Computed values

Within HISS, a sheet of ZrS2 in R-3m (5 layers) is found to have an E_vac − E_VBM of 7.51 eV. In experiments on ZrS2 (P-3m1), the ionisation energy is 6.9 eV (single crystal, (001) face, photoemission threshold).
Within DFT (LDA), a Pt8Ag(0001) slab in #162 (6.8 Å thin film) is found to have a work function of 6.09 eV.
Within DFT (PBEsol), the point defect Ag_Ir in D019 WIr3 (site fraction 1/18) is found to have a density of electronic states g(E) within roughly 0.4 eV on either side of the Fermi level of 0.586 states/eV per atom.
Within DFT (LDA), a HfRhPtIn(100) slab in #119 (4.2 Å thin film) is found to have a work function of 4.24 eV.
Within r²SCAN-L, a neutral C interstitial in HfZr3Al2C2 in P3m1 (32-atom cell) is found to have a density of electronic states g(E) within roughly 0.4 eV on either side of the Fermi level of 0.410 states/eV per atom.
Within DFT (r2SCAN), Mo substituting for Ga in wurtzite GaAs in P63mc (1 in 18) is found to have a net magnetic moment of the simulation cell (spin only) of 1 Bohr magnetons and a largest atomic spin magnetic moment of 0.764 Bohr magnetons.
ZrTi3CrC5 in #160 was studied in DFT (r2SCAN), where its density of electronic states g(E) within roughly 0.4 eV on either side of the Fermi level equals 0.341 states/eV per atom.
Within DFT (PBEsol), Sc3AsS in P21/m is found to have a calculated band-gap energy of 0.00 eV.
Within hybrid DFT (HSE06), the (11-20) surface of Ti2InS in R3m (10.0 Å film) is found to have a calculated band-gap energy of 0.00 eV.
Within DFT (r2SCAN), CuCd2AlSe4 in I-4 is found to have an effective mass of electrons of 0.11 m₀.
a TaIrZn2(110) slab in #216 (6.5 Å thin film) was studied in DFT (r2SCAN), where its calculated band-gap energy equals 0.00 eV.
The (001) face of zinc metatitanate (ZnTiO3) in #2 (10.0 Å thin film) was studied in TM, where its E_vac − E_VBM equals 7.31 eV.
Within DFT (r2SCAN), a FePtCu2(110) slab in #99 (3.8 Å thin film) (remark: doubtful: it includes the strain energy of another functional's geometry) is found to have an E_surf of 1.90 J/m^2.
In3Ga3N4As2 in #8 was studied in DFT (r2SCAN), where its unit cell dimension a equals 13.48 Å, its b equals 3.561 Å and its lattice parameter c equals 8.746 Å.
Within PET-OMAD-S (machine-learned potential), the point defect Ba_La in LaNi2In in #194 (site fraction 1/8) is found to have a substitution energy E_sub of 1.05 eV.
gallium vanadate (GaVO4) in #12 was studied in DFT (PBEsol), where its transverse wave speed cT in a polycrystalline solid equals 3.682 km/s and its elastic-constant Debye temperature TD equals 547.7 K.
Sc6IrRh3Sn2 in #107 was studied in DFT (PBEsol), where its density of electronic states g(E) within roughly 0.4 eV on either side of the Fermi level equals 0.509 states/eV per atom and its energy of mixing ΔE_mix (reference states: Sc3Ir2Sn and Sc3Rh2Sn, both in space group P4/mmm) equals -2.200 meV/atom.
W substituting for Sn in rock-salt SnTe in Fm-3m (1 in 16) was studied in DFT (r2SCAN), where its unit cell dimension a equals 6.330 Å, its average nearest-neighbor distance at the 6-coordinate dopant site equals 2.890 Å and its change in average atomic volume equals -1.915 %.
Ge substituting for Si in ThSi2-type YSi2 in I41/amd (1 in 20) was studied in DFT (PBEsol), where its density of electronic states g(E) within roughly 0.4 eV on either side of the Fermi level equals 0.417 states/eV per atom.
a double perovskite La2NiTiO6(010) slab (11.1 Å thin film) was studied in optPBE-vdW (remark: doubtful), where its conduction band minimum below the vacuum level equals 4.40 eV.
Within DFT (LDA), the (100) surface of K2TlVSe4 in I-42m (7.8 Å film) is found to have a calculated Eg (direct) of 1.332 eV.
Within PBEsol+SOC, LiFeHfTiO6 in R3 is found to have a largest atomic spin magnetic moment of 3.939 Bohr magnetons and a max. abs. orbital moment on a single atom of 0.016 Bohr magnetons.
Within BEEF-vdW, a Co2NiAgAl4(100) slab in #65 (15.1 Å thin film) is found to have a density of electronic states g(E) within roughly 0.2 eV on either side of the Fermi level of 0.511 states/eV per atom.
Within hybrid DFT (HSE06), Co6BSn2 in #225 (remark: doubtful: it includes the strain energy of another functional's geometry) is found to have a formation enthalpy of 0.16 eV per atom.